DFT results

When UO2(O2)·4H2O [C2/c] is calculated with r2SCAN+rVV10, the E_f is -1.50 eV/atom. In the lab, UO2(O2)·4H2O (C2/c) shows a formation enthalpy of -2344 kJ/mol for UH8O8 (at 25 °C, by oxide melt solution calorimetry). We ran r2SCAN on LiLuTe2 [P-3m1] and found that its E_f is -1.44 eV/atom. When RbNiO2 [Cmcm] is calculated with r2SCAN+rVV10, the E_f is -1.33 eV/atom. We ran r2SCAN+U on tetragonal strontium tungstate and found that its E_f is -2.83 eV/atom. Experimentally, it has a formation enthalpy of -1639 kJ/mol (298 K, Barin's thermochemical tables).